Simulation summary

crystal & space group & theory & result & measured \\
\hline
Mg6STe3Se2 & C2/m & N12 & Voigt–Reuss–Hill shear modulus 37.87 GPa; isotropic Young's modulus in the Voigt–Reuss–Hill (VRH) scheme 92.21 GPa; highest phonon frequency at q = 0 for the cell used in the calculation 312.2 cm-1; formation energy referenced to the C2/m phases of Mg$_6$SSe$_5$ and Mg$_6$STe$_5$ 19.10 meV per atom; Poisson's ratio (Voigt–Reuss–Hill average) 0.218; longitudinal sound velocity v$_l$ (polycrystalline) 4.837 km/s & - \\
chalcopyrite CuInSe$_2$ & No. 122 & PBEsol & c$_{44}$ 32.35 GPa; Poisson's ratio (Voigt–Reuss–Hill average) 0.339; longitudinal sound velocity v$_l$ (polycrystalline) 4.018 km/s; speed of sound (shear waves, polycrystal) 1.981 km/s; elastic-constant Debye temperature T$_D$ 229.4 K & Poisson's ratio 0.35 (polycrystal, 295 K, from pulse-echo speeds of sound), longitudinal speed of sound 3.77 km/s (diamond-like, literature experiment), transverse speed of sound 2.1 km/s (diamond-like, literature experiment), Debye temperature 222 K (calorimetric, low-temperature heat capacity) \\